DFT results

## LiAg3O2 (Ibam), (001) plane strained biaxially by -1%
SevenNet-l3i5+D3(BJ) (machine-learned potential) results
average volume per atom: 14 Å^3/atom
lab value: unstrained LiAg3O2 (Ibam): volume 14.10 Å³/atom (diffraction)